Computed values

Ag3PS4 in I-42m, -3% biaxial strain in the (001) plane; HSE06; average volume per atom 21.6 A^3/atom; vs experiment: unstrained Ag3PS4 (Pmn21): volume 21.32 Å³/atom (diffraction)
Ga5P3As2 in C2, -2% biaxial strain in the (010) plane; r2SCAN; average volume per atom 20.7 A^3/atom
Cl4 H2 Si2 in P21/c; HSE06+D3; average volume per atom 25.2 A^3/atom
MgB2SiN4 in I-42m; r2SCAN; average volume per atom 8.1 A^3/atom